Calculated properties

- PdFe8 [I4/mmm]: HSE total magnetic moment per atom 2.63 μB/atom
- Rb2MoF4Br2 [I4/mmm]: r2SCAN+rVV10 total magnetic moment per atom 0.22 μB/atom
- TiV2O4 [Imma]: GGA-PBEsol total magnetic moment per atom 0.00 μB/atom
- VSnS2Se2 [P-3m1], +2% biaxial strain in the (0001) plane: HSE06+D3(BJ) total magnetic moment per atom 0.17 μB/atom
- ZrV5O3 [P31m], on the lattice of ZrAg5O3: optB88-vdW+SOC (remark: doubtful: the run may have ended in a false, metastable or unconverged electronic or spin state) total magnetic moment per atom 0.43 μB/atom
- Rb3Cr3SeS5 [Cm]: DFT-LDA total magnetic moment per atom 0.75 μB/atom
- Ta2Fe2MoNi [C2/m]: DFT-LDA total magnetic moment per atom 0.13 μB/atom
- paramontroseite vanadium dioxide: TPSS total magnetic moment per atom 0.33 μB/atom
- CoAlGe [P4/nmm], +2% biaxial strain in the (110) plane, other dimensions held: HSE total magnetic moment per atom 0.27 μB/atom
- Ag2FePbS4 [Fmm2]: vdW-DF-C09 total magnetic moment per atom 0.00 μB/atom
- MnNi5 [Cmmm], +3.38% shear strain between [100] and [010]: HISS total magnetic moment per atom 1.54 μB/atom
- Sr4MnCuO6 [C2/m]: r2SCAN+rVV10 total magnetic moment per atom 0.33 μB/atom
- nickel gallate [P-3m1]: rVV10 total magnetic moment per atom 0.28 μB/atom
- HfZrMn4 [F-43m], +1% uniaxial strain along [110]: r²SCAN total magnetic moment per atom 0.76 μB/atom
- Gd4Pd3PtBi4 [P-43m]: TASK total magnetic moment per atom 2.33 μB/atom
- Sc2CoAg [P4/mmm], at 1.5 GPa: GGA-PBEsol total magnetic moment per atom 0.09 μB/atom
- TiCu2Ni2 [I4/mmm]: r²SCAN total magnetic moment per atom 0.06 μB/atom
- Gd3GaO6 [R3]: r²SCAN total magnetic moment per atom 2.10 μB/atom
- Fe5Ni [P4/mmm]: HSE (remark: not the ground state) total magnetic moment per atom 2.63 μB/atom
- TiPt2Se4Te2 [P-3m1], +2% uniaxial strain along [11-20], other dimensions held: HSE06+D3(BJ) total magnetic moment per atom 0.03 μB/atom
- Cu2SiO4 [I-42d], -0.8% biaxial strain in the (001) plane: r2SCAN+D4 total magnetic moment per atom 0.29 μB/atom
- Zr2Co2Ag [Immm], +1.5% biaxial strain in the (001) plane: HSE (remark: doubtful: it relaxed to a cell whose proportions differ from the given one's by over 8%) total magnetic moment per atom 0.29 μB/atom
- rhombohedral vanadium(III) oxide, +1.6% uniaxial strain along [0001]: r2SCAN+rVV10 total magnetic moment per atom 0.80 μB/atom
- Fe2CoPd [C2/m]: GGA-PBEsol total magnetic moment per atom 1.82 μB/atom
- CaVZnF6 [P312], +2.4% biaxial strain in the (0001) plane: GGA-PBEsol total magnetic moment per atom 0.33 μB/atom
- NiAuAg2 [R3m]: HSE total magnetic moment per atom 0.25 μB/atom
- Zr3MnO [Pm-3m], -3% uniaxial strain along [110]: GGA-PBEsol total magnetic moment per atom 0.52 μB/atom
- Mo8FeW [P-1]: r²SCAN (remark: not the ground state) total magnetic moment per atom 0.29 μB/atom
- NbIrTiAl [F-43m]: MS2 (remark: not the ground state) total magnetic moment per atom 0.69 μB/atom
- Eu2Pd4AsP3 [Amm2]: optB86b-vdW+U total magnetic moment per atom 1.39 μB/atom
- VInF3 [Pm-3m], -2% biaxial strain in the (111) plane: HSE total magnetic moment per atom 0.00 μB/atom
- Ni2In-type MnCoGe, +2.4% biaxial strain in the (10-10) plane: TM total magnetic moment per atom 1.33 μB/atom [experiment: MnCoGe (hexagonal Ni2In-type, P63/mmc): saturation moment per atom 0.9267 μB (literature measurement)]